## Rh5Bi8 in C2/m, (100) face
RPBE results
carbon adsorption energy calculated with the RPBE functional: 3.62 eV

## Y2Be2SiO7 in P21
HSE06 results
calculated band-gap energy: 6.5 eV

## NaLi10Ca4NbSi4S20 in I222, (100) surface
r²SCAN+rVV10 results
remark: from the mean of two faces 0.3 eV apart
electron affinity Eea calculated with a semilocal XC functional: 4.75 eV
IE (semilocal DFT): 6.59 eV

## La3Mg3Ni2Al in P-62m, (0001) face, nonmagnetic calculation
GGA-PBEsol results
E_surf: 1.0 J/m^2

## Na2Mg3W5N10 in R3m, (0001) face
the study of adsorption in HSE06+D4 (starting from r²SCAN's structures) results
remark: on one of two sides that nearly tie
ΔE_H* (HSE06+D4): -1.71 eV
HSE06-D4 adsorption energy of H relative to that of Cl: -0.18 eV

## BaY4Ga5 in Cmcm
r²SCAN+rVV10 results
calculated band-gap energy: 0.0 eV

## VFeB6 in Pmn21
r²SCAN results
average energy of a set of vacancies: 0.46 eV

## silica in Ia-3d
r²SCAN results
G: 31 GPa
elastic modulus (E): 82 GPa
experiment: SiO2 (P3121): shear modulus = 44.3 GPa (295 K, Voigt-Reuss-Hill average of measured elastic constants); SiO2 (amorphous, vitreous): Young's modulus = 73 GPa (298 K)

## K3PtO4 in I4/mmm
r²SCAN results
G: 21 GPa
elastic modulus (E): 54 GPa

## beta-silver telluride
HSE06 results
calculated minimum direct band gap: 0.16 eV

## Lu8Hf3Se18 in C2
r²SCAN+rVV10 results
G: 24 GPa
elastic modulus (E): 59 GPa

## VMnFeSi in F-43m, (110) surface, no spin
r²SCAN results
WF: 4.7 eV

## Ag4ScSn3Te8 in R-3m, (11-23) surface
r²SCAN results
E_surf: 0.3 J/m^2

## HfZr3Sn4O12 in P1, substitutional nitrogen on the oxygen site (N(O))
the study of a defect (r²SCAN+rVV10, against HSE06's band edges, with one trapped carrier's self-interaction removed) results
defect formation energy for a midgap Fermi level, minimized over the allowed atomic chemical potentials: 1.50 eV

## HfPdAuIn in F-43m
r²SCAN results
mean atomic volume: 18 A^3/atom

## Fe2TaGa in Fm-3m, (210) face, nonmagnetic calculation
r²SCAN+rVV10 results
E_surf: 3.7 J/m^2